Calculated properties

In₅AlP₂As₄ (Pm), -2.4% biaxial strain parallel to (001), zero out-of-plane strain by PBE0 => calculated smallest direct gap 1.693 eV
silver(I) carbonate (P6₃/mmc), keeping the Na₂CO₃ lattice by HSE06@PBE => calculated smallest direct gap 1.955 eV
MgZnSi₂N₄ (Pc) by vdW-DF2 => calculated smallest direct gap 4.399 eV
HfSn₃O₈ (C222), -0.75% equibiaxial strain in (001) by PBE0@PBE => calculated smallest direct gap 5.082 eV
Al₆P₅N (P31m), -1.2% equibiaxial strain in (0001) by PBEsol => calculated smallest direct gap 1.603 eV
TaNbO5 (Cmcm), at 4 GPa by HSE06@PBE => calculated smallest direct gap 3.451 eV
gallium(II) sulfide (P6₃mc), strained +1.12% in shear between [11̄00] and [112̄0] by HSE06@PBE => calculated smallest direct gap 2.508 eV [measured: unstrained GaS (P63/mmc): smallest direct gap = 2.8 eV (298 K, approximate one-photon absorption edge)]
SrHgPBr (Pmm2), under uniaxial strain of +1% in the [010] direction by HSE06@PBE => calculated smallest direct gap 1.496 eV
GeSi₃ (R3m), -1% equibiaxial strain in (0001) by r2SCAN => calculated smallest direct gap 1.594 eV
Cs2SnBr3I3 (Fmm2) by LAK => calculated smallest direct gap 0.985 eV [measured: Cs2SnBr3I3 (cubic, Fm-3m): band gap = 1.43 eV]
ScAl₂B₅As₈ (Cm) by PBEsol (remark: doubtful: the gap is so narrow that the bands may be crossed or inverted) => calculated smallest direct gap 0.155 eV
In2TeSe (R3m) by mBJ => calculated smallest direct gap 0.745 eV
ZnAl₂SiO₆ (P3̄m1), under 3 GPa pressure by HSE06@PBE => calculated smallest direct gap 2.705 eV
Al₄TeSe₂S (P3m1), keeping the Ga₄TeSe₂S lattice by PBE+D3 => calculated smallest direct gap 1.397 eV
gallium orthophosphate (I4̄) by LDA => calculated smallest direct gap 4.900 eV [measured: GaPO4 (P3121): band gap = 7.1 eV]
Ge₇Si₅ (Cm) by mBJ => calculated smallest direct gap 0.826 eV